First-principles data

NaLiZnPbSe4 (Pc) / PET-OMat-S (machine-learned potential) / minimum optical phonon frequency ω_min at the Γ point (imaginary modes negative) 34.99 cm⁻¹
tetragonal ZnP2, -2.25% strain along the [001] axis, no transverse cell relaxation / r²SCAN / minimum optical phonon frequency ω_min at the Γ point (imaginary modes negative) 60.36 cm⁻¹ / relative permittivity εr (electronic contribution, averaged over directions) 9.081 / direction-averaged n(0) 3.014 [expt.: unstrained ZnP2 (P41212): refractive index = 3.28 (single crystal, at 632.8 nm, in the basal plane, 293 K)]
BaZnIn3 (I4mm) / PBEsol / minimum optical phonon frequency ω_min at the Γ point (imaginary modes negative) 51.25 cm⁻¹
MgZn7SSe7 (P3m1) / PBEsol / minimum optical phonon frequency ω_min at the Γ point (imaginary modes negative) 22.77 cm⁻¹ / relative permittivity εr (electronic contribution, averaged over directions) 6.775 / directionally averaged lattice thermal conductivity κL at 300 K 10.78 W/(m·K) / lattice thermal conductivity perpendicular to the c axis at 300 K 11.96 W/(m·K) / c-axis component of the lattice thermal conductivity tensor at 300 K 8.422 W/(m·K) / mean phonon thermal conductivity κph at 300 K, excluding phonon-isotope scattering 11.22 W/(m·K)
InBiS (P21/m) / PBEsol / minimum optical phonon frequency ω_min at the Γ point (imaginary modes negative) 32.09 cm⁻¹
CaNb2O6 (C2/m) / r²SCAN / minimum optical phonon frequency ω_min at the Γ point (imaginary modes negative) 144.9 cm⁻¹ / directionally averaged lattice thermal conductivity κL at 300 K 6.608 W/(m·K) / mean phonon thermal conductivity κph at 300 K, excluding phonon-isotope scattering 6.623 W/(m·K)
NaGaSTe (P-3m1), lattice fixed to that of InGaSTe / rVV10 / minimum optical phonon frequency ω_min at the Γ point (imaginary modes negative) -32.71 cm⁻¹
Al2Se2Te (Immm) / HSE06 / minimum optical phonon frequency ω_min at the Γ point (imaginary modes negative) 29.49 cm⁻¹
Li5HF4 (R-3m) / PET-MAD-S 1.6 (machine-learned potential) / minimum optical phonon frequency ω_min at the Γ point (imaginary modes negative) 110.9 cm⁻¹
Mn2CoIn (F-43m) / HISS (remark: not the ground state; doubtful) / minimum optical phonon frequency ω_min at the Γ point (imaginary modes negative) 131.0 cm⁻¹
RaCd2P2 (P-3m1) / PBEsol / minimum optical phonon frequency ω_min at the Γ point (imaginary modes negative) 65.69 cm⁻¹
InAl3Sb4 (P3m1), (11-20) plane strained biaxially by +2% / r²SCAN / minimum optical phonon frequency ω_min at the Γ point (imaginary modes negative) 35.60 cm⁻¹